DFT results

compound  symmetry  system  theory  remark  result  measured
ZnScSi  P-6m2  gallium dopant on a silicon site (GaSi), 1 in 12  PBE  -  lattice constant a 4.195 Å; lattice constant c 3.272 Å; mean distance from the doped site to its 3 nearest neighbours 2.439 Å; change in volume per atom 0.649 %  -
InLi  Pm-3m  neutral lithium-on-indium antisite (LiIn), 32-atom cell  LDA  -  density of states within about 0.4 eV of the Fermi level 0.312 states/eV per atom  -
TaTiC2  P4/mmm  niobium dopant on a tantalum site (NbTa), 1 in 8  PBE  -  substitution energy 0.17 eV  -
AlZnMn2  P4/mmm  (110) surface plane, 3.8 Å film  PBEsol  -  magnetic moment 1.65 μB per atom  -
L12 PdCu3  Pm-3m  (111) surface, 8.6 Å film  PBE  -  mean distance to the nearest neighbour 2.597 Å; distance between the film's outermost nuclei 6.457 Å; shortest distance between two atoms 2.581 Å  -
Cr3Ga  Pm-3n  -  PET-OMat-S (machine-learned potential)  -  volume 12.1 Å³ per atom  volume 12.58 Å³/atom (diffraction)
Bi3SbS2Te4  Cm  -  LDA  -  volume 29.2 Å³ per atom  -
AlSb  -  (110) surface plane, 8.8 Å film  PBE  -  ionization energy 4.86 eV  ionisation energy 5.22 eV ((110) face)
Pt2Si3  P6_3/mmc  (0001) surface plane, 18.2 Å film  r2SCAN  -  work function 4.31 eV  -
ordered Hf0.5Zr0.5NbO4  Pm  neutral oxygen monovacancy (VO) (next to 3 Nb and 1 Zr), 24-atom cell  LDA  -  density of states within about 0.4 eV of the Fermi level 0.398 states/eV per atom  -
ordered Mg0.5Cd0.5S  R-3m  (11-20) surface plane, 15.2 Å film  LAK  -  electron affinity 3.95 eV  -
ordered Sn0.75Si0.25  I-42d  -  PET-OMAD-S (machine-learned potential)  -  energy of mixing from Sn and Si in the I41/amd structure 89.92 meV/atom  -
beta-Ge3N4  P63/m  -  r2SCAN  -  volume 12.3 Å³ per atom  -
MoSSe  P-3m1  nanosheet, 4 layers  revPBE  -  electron affinity 4.48 eV  -
ordered Cd0.5Hg0.5S0.5Se0.5  R3m  (11-20) surface plane, 6.5 Å film  PBE+D3  -  ionization energy 5.58 eV  -
ordered Sn0.125Ge0.625Si0.25  P3m1  phosphorus dopant on a silicon site (PSi) (site 2 of 2), 1 in 8  PBEsol  -  substitution energy 0.28 eV  -
ordered Ca2Si0.5Ge0.5  P4/mmm  phosphorus dopant on a germanium site (PGe), 1 in 4  PBEsol  -  lattice constant a 4.997 Å; lattice constant c 7.069 Å; mean distance from the doped site to its 8 nearest neighbours 3.071 Å; change in volume per atom -1.894 %  -
MoTaS4  P-6m2  arsenic dopant on a sulfur site (AsS) (next to 3 Ta), 25% As  PBE  -  density of states within about 0.4 eV of the Fermi level 0.275 states/eV per atom  -
In2Ga4SeS5  -  neutral S vacancy (site 1 of 5) in a sheet, 36-atom cell, from the pure elements  PET-OMat-S (machine-learned potential)  -  formation energy 2.86 eV  -
VNbTaN3  R3  molybdenum dopant on a tantalum site (Mo_Ta), 1 in 4  r2SCAN  -  density of states within about 0.4 eV of the Fermi level 0.118 states/eV per atom  -
WNbO4  P-6m2  antimony dopant on a niobium site (SbNb), 1 in 4  PBE+D3(BJ)  -  density of states within about 0.4 eV of the Fermi level 0.267 states/eV per atom  -
Ga6Te3Se2S  -  sheet  rev-vdW-DF2  doubtful  electron affinity 4.10 eV  -
Zr2S3Se  P3m1  neutral Zr interstitial, 24-atom cell, from the pure elements  LDA  doubtful: it includes the strain energy of another functional's geometry  formation energy -4.87 eV  -
ordered YSc0.5Al0.5N2  P2/m  -  PBE  -  bulk modulus 175 GPa  -